MgCoTi4O8 [F-43m] by DFT-PBEsol → density 4.521 g/cm³, mean distance to the nearest neighbour 1.965 Å, lattice constant a 8.395 Å, mean distance from the Co site to its 4 nearest neighbours 1.922 Å
HfCoGa5 [P4/mmm], +0.5% biaxial strain in the (001) plane by DFT-PBE → density of states within about 0.2 eV of the Fermi level 0.377 states/eV per atom, energy relative to the unstrained cell 0.441 meV/atom, mean in-plane stress, positive in tension 0.943 GPa
ordered Mg0.4Zn0.6O [#8], (001) plane strained biaxially by +2.4%, remaining dimensions unchanged by DFT-r2SCAN → mean distance to the nearest neighbour 1.997 Å, shortest distance from O to its first shell of neighbours 1.988 Å, longest distance from O to its first shell of neighbours 2.018 Å
SnGeSb2Te5 [P1], P1 order with 44% unlike pairs by DFT-PBEsol → density 6.402 g/cm³, mean distance to the nearest neighbour 2.918 Å, lattice constant a 7.407 Å, lattice constant b 7.408 Å, lattice constant c 11.32 Å; vs experimental value: SnGeSb2Te5 (trigonal, P-3m1): density = 6.46 g/cm³ (X-ray density)
Cs2PdC2 [P-3m1] by DFT-r2SCAN (remark: doubtful) → hole mass (harmonic mean over directions) 0.614 m_e
TiPtNi2Si4 [#6] by DFT-PBEsol → energy of formation -0.55 eV/atom
PbMnI4 [R-3m] by PBE+D3(BJ) (remark: without LO-TO splitting) → top optical phonon 168 cm-1
C15 LuAl2 by DFT-r2SCAN → volume 19.0 Å³/atom
ordered Mg0.5Zn0.5O [#160], (0001) plane strained biaxially by +0.8% by PBE+D3 → energy relative to the unstrained cell 1.224 meV/atom, mean in-plane stress, positive in tension 1.972 GPa
Ag4AsF [R-3m], at 2.5 GPa by DFT-PBEsol → volume 16.2 Å³/atom
SrAl2HfO6 [#123] by rSCAN (remark: doubtful: it includes the strain energy of another functional's geometry) → energy of formation -3.29 eV/atom
ordered Ge0.25Si0.75 [#156], (10-10) plane strained biaxially by +1% by DFT (LDA) → volume 20.4 Å³/atom
LaB12Sn [P4/mmm] by MACE-MPA-0 (machine-learned potential) → bulk modulus 182 GPa
Cr2MnAs [#82] by DFT-PBE → net moment 0.23 μB/atom
HfTa2MoC4 [#25] by DFT-r2SCAN → energy of formation -0.65 eV/atom
Ti3O [#149] by MACE-MPA-0 (machine-learned potential) → volume 13.6 Å³/atom; vs experimental value: Ti3O (P-31c): volume = 13.72 Å³/atom (diffraction)
LiInCl4 [#166] by PET-OMAD-S (machine-learned potential) → lowest optical phonon at the zone centre (negative if imaginary) -91.54 cm⁻¹
Cs2AgSbBr6 [#225], cell parameters taken from Cs2AgSbCl6 by DFT-PBEsol → lowest optical phonon at the zone centre (negative if imaginary) -25.81 cm⁻¹, mean electronic relative permittivity 7.140, long-wavelength refractive index (mean over directions) 2.672, birefringence (extraordinary less ordinary index) 0.000
SnReS2Se2 [Cm] by DFT-r2SCAN (remark: doubtful: it includes the strain energy of another functional's geometry) → energy of formation -0.30 eV/atom
Ta2RuN3 [P-6], on the lattice of Ta2NbN3 by DFT-PBEsol → density of states within about 0.2 eV of the Fermi level 0.676 states/eV per atom
rock-salt HfN [Fm-3m] by DFT-r2SCAN → volume 11.6 Å³/atom; vs experimental value: volume = 11.53 Å³/atom (diffraction)
MnFe2Ni3 [#12], (100) plane strained biaxially by -1.5%, remaining dimensions unchanged by DFT-r2SCAN → net moment 1.80 μB/atom
Sc2PbS4 [#62], uniaxially strained by +3% along [001] by MACE-MPA-0 (machine-learned potential) → volume 22.1 Å³/atom; vs experimental value: unstrained Sc2PbS4 (Pnma): volume = 21.40 Å³/atom (diffraction)
YInN2 [#166] by MACE-MPA-0 (machine-learned potential) → elastic constant C44 61.38 GPa, Poisson's ratio (Hill average) 0.281, longitudinal speed of sound in a polycrystal 5.814 km/s, transverse speed of sound in a polycrystal 3.211 km/s, elastic Debye temperature 443.2 K